Computed values

- SnGeSb4Te4S4 in Cm: DFT (LDA) V/N 26.9 A^3/atom
- InCo₂Zr₂ in P4/mbm: DFT-PBE density of electronic states g(E) within roughly 0.4 eV on either side of the Fermi level 0.980 states/eV per atom
- NiSi in Pmmn, (010) facet, 11.4 Å film: vdW-DF-cx workfunction 4.81 eV; vs observed: NiSi (Pnma): work function 4.82 eV
- PbO in P4/nmm, 2D sheet, 2 layers: rVV10 energy of cleavage 0.46 J/m2
- TiZrSi₄ in P2/c, neutral missing Si atom (next to 5 Si, 1 Ti and 4 Zr), 36-atom cell, from the pure elements: SevenNet-l3i5 (machine-learned potential) defect formation energy 1.65 eV
- Ga4Se3S in P3m1, neutral Se vacancy (site 3 of 3), 32-atom cell, from the pure elements: rev-vdW-DF2 (remark: doubtful: it includes the strain energy of another functional's geometry) defect formation energy 2.65 eV
- zinc-blende GaSb in F-43m, (110) surface, 13.2 Å film: PBE+rVV10L ionization potential (IP) 4.49 eV; vs observed: ionisation energy 4.91 eV ((110) face)
- AlInO₃ in R3c: PBE+D3 (remark: doubtful) hole eff. mass (directional harmonic avg.) 2.714 mₑ
- Au₆Cs₄S₅ in P31m, neutral native Cs interstitial, 30-atom cell, from the pure elements: PET-MAD-S 1.6 (machine-learned potential) defect formation energy -0.27 eV
- PtSnS₂Se₂ in P3m1, Bi atom occupying a Se lattice site (site 1 of 2), 1 in 8: PET-OMat-S (machine-learned potential) (remark: doubtful: it includes the strain energy of another functional's geometry) substitution energy 1.30 eV
- chalcopyrite-type SnZnP₂, (110) facet, 6.0 Å film: DFT-PBEsol E_vac − E_CBM 5.09 eV; vs observed: SnZnP2 (chalcopyrite, I-42d): electron affinity 4.25 eV
- AlCu in R-3m, Ga substituting for Al, 1 in 16: DFT-PBE (remark: doubtful: it includes the strain energy of another functional's geometry) substitution energy 0.23 eV
- MoTaS₂Se₂ in P3m1, neutral missing S atom (next to 3 Ta), 24-atom cell: optB88-vdW (remark: doubtful) density of electronic states g(E) within roughly 0.4 eV on either side of the Fermi level 0.328 states/eV per atom
- Sn₂CGe in R3m: DFT-PBEsol density of electronic states g(E) within roughly 0.2 eV on either side of the Fermi level 0.194 states/eV per atom, Fermi-surface average of v_F 4.361 10⁵ m/s
- HfSTe, Cl substituting for Te in a sheet, 1 in 12: DFT-PBEsol (remark: doubtful) substitution energy -1.27 eV
- Cs2Se3 in Cmc21, (100) surface, 4.1 Å film: DFT-PBEsol calculated energy band gap 1.40 eV
- Cd₆Te₄SSe in Cm: DFT-PBEsol avg. distance from S to its 4 NNs 2.573 Å, avg. distance from Te to its 4 NNs 2.800 Å
- MgCaH₄ in P2₁/m, (100) facet, 11.5 Å film: DFT-PBE E_vac − E_CBM 3.20 eV
- rocksalt BaO in Fm3̄m, (001) facet, 8.2 Å film: DFT (LDA) E_vac − E_CBM 1.32 eV; vs observed: BaO (Fm-3m): electron affinity 1 eV
- PdNiSi2 in P21/m, (001) surface, 5.8 Å film: DFT-PBEsol mean nearest-neighbour (NN) spacing 2.300 Å, slab thickness d between the centres of the outermost atoms 4.640 Å, shortest interatomic distance 2.260 Å
- WLa₂O₆ in I4̄2m: r²SCANh calculated energy band gap 5.18 eV
- PtZrTa₂Se₈ in C2: optB88-vdW density of electronic states g(E) within roughly 0.4 eV on either side of the Fermi level 0.514 states/eV per atom
- Fe2P-type Pd₂Si, (101̄0) facet, 11.1 Å film: DFT-PBEsol density of electronic states g(E) within roughly 0.2 eV on either side of the Fermi level 0.247 states/eV per atom
- Ni2ZnGe in Fm-3m, neutral Ni vacancy, 32-atom cell: WC density of electronic states g(E) within roughly 0.4 eV on either side of the Fermi level 0.523 states/eV per atom
- MnP-type CrP, (001) facet, 11.9 Å film: DFT-PBE (remark: doubtful) mean nearest-neighbour (NN) spacing 2.307 Å, slab thickness d between the centres of the outermost atoms 11.23 Å, shortest interatomic distance 2.300 Å
- ZnSn₅O₆ in Pmm2: PBE+D3(BJ) ΔE_f -1.30 eV/atom
- SnSi₂ in Imma, (110) facet, 9.7 Å film, hydrogen-capped: DFT (LDA) (remark: doubtful: it includes the strain energy of another functional's geometry) excess energy per unit surface area vs. the bulk and free H₂ molecules 0.088 J/m2
- NbW2MoS8 in Pmm2, neutral S vacancy (site 4 of 4), 24-atom cell, from the pure elements: PBE+D3(BJ) defect formation energy 3.66 eV
- NiCoFe in I4mm: MEAM (force field) Voigt–Reuss–Hill shear modulus 70.22 GPa, E_Hill 187.9 GPa, C11 345.6 GPa, C12 85.09 GPa, C13 148.3 GPa, C33 284.9 GPa; vs observed: NiCoFe (Fm-3m): shear modulus 60 GPa (polycrystal); NiCoFe (fcc, Fm-3m): Young's modulus 162.3 GPa (tensile test)
- Mo, (110) facet, 17.9 Å film: PET-OMAD-S (machine-learned potential) E_surf 2.99 J/m2; vs observed: Mo (Im-3m): mean surface energy 2.6 J/m²
- Ti₈Si₇Ge in C2/m, neutral H interstitial defect, 32-atom cell, from the pure elements: SevenNet-l3i5 (machine-learned potential) (remark: doubtful: it relaxed to a cell whose proportions differ from the given one's by over 8%) defect formation energy -0.60 eV
- HgNa₂O₂, (110)-oriented slab, about 7 Å thick, with Pb for the outermost Hg: LAK calculated direct band gap 1.446 eV